DFT results

NbPtPd4 in P2/m was studied in r2SCAN+rVV10, where its cell volume per atom equals 15.1 Å^3/atom. Experiment gives Sr2MnWO6 (P21/c) a volume of 12.92 Å³/atom (diffraction). Within HSE12s, cubic double perovskite Sr2MnWO6 is found to have a cell volume per atom of 12.9 Å^3/atom. BeHg6Se5Te2 in R3m was studied in SevenNet-l3i5 (machine-learned potential), where its cell volume per atom equals 30.6 Å^3/atom. Within MACE-MPA-0 (machine-learned potential), SrAlGaB2O7 in R3 (biaxial ε_∥ = -3%, (0001) plane) is found to have a cell volume per atom of 14.2 Å^3/atom. Sn3O4 in P2_1/c was studied in LDA, where its cell volume per atom equals 15.6 Å^3/atom. Rb5NaS2Te in P4/mmm was studied in TM, where its cell volume per atom equals 48.7 Å^3/atom. Within r2SCAN+D3(BJ), SbI3Br2Cl6 in P-1 (at 6 GPa) is found to have a cell volume per atom of 25.4 Å^3/atom. Measurements on Al2O3 (C2/m) find a volume of 9.37 Å³/atom (diffraction). theta-Al2O3 was studied in rigid-ion Morse (force field), where its cell volume per atom equals 8.9 Å^3/atom. ordered Cs1.5Na1.5H2F in Amm2 was studied in LDA, where its cell volume per atom equals 20.9 Å^3/atom. Within r2SCAN, HfZr2N in C2 (+0.5% [100] uniaxial strain) is found to have a cell volume per atom of 18.0 Å^3/atom. Within PET-MAD-S 1.6 (machine-learned potential), MoN2 in P-6m2 (4 GPa) is found to have a cell volume per atom of 9.2 Å^3/atom. Within HSE06, WPtCd in P4/nmm (biaxial ε_∥ = -3%, (001) plane) is found to have a cell volume per atom of 16.2 Å^3/atom. HfTiMnPt in P4mm was studied in HSE06, where its cell volume per atom equals 15.6 Å^3/atom. Experiment gives unstrained CdS (F-43m) a volume of 24.81 Å³/atom (diffraction). rock-salt CdS in Fm-3m (+0.5% uniaxial strain along [111]) was studied in PBEsol+D3, where its cell volume per atom equals 19.4 Å^3/atom. Ba2AlNbO6 in Fm-3m was studied in r2SCAN, where its cell volume per atom equals 12.7 Å^3/atom. Within r2SCAN, Al3PAsSb in Cm is found to have a cell volume per atom of 24.0 Å^3/atom. Within r2SCAN, V3Pd2 in I4/mmm is found to have a cell volume per atom of 13.9 Å^3/atom. ordered YOCl0.5Br0.5 in P4mm was studied in r2SCAN, where its cell volume per atom equals 19.4 Å^3/atom. Within HSEsol, MgPtPdSi in F-43m is found to have a cell volume per atom of 14.1 Å^3/atom. Measurements on Li3Sb (P63/mmc) find a volume of 19.88 Å³/atom (diffraction). Within HSE06, hexagonal Li3Sb in P6_3/mmc is found to have a cell volume per atom of 19.5 Å^3/atom. Within r2SCAN, Cd2Sc2O5 in R3m is found to have a cell volume per atom of 13.9 Å^3/atom. Within LDA, PtPd2 in I4/mmm is found to have a cell volume per atom of 14.3 Å^3/atom. Ti2Au in I4/mcm was studied in PET-OMat-S (machine-learned potential), where its cell volume per atom equals 17.9 Å^3/atom. Sn2PtS3Se3 in Cm (biaxial ε_∥ = +2%, (001) plane) was studied in rVV10, where its cell volume per atom equals 23.9 Å^3/atom.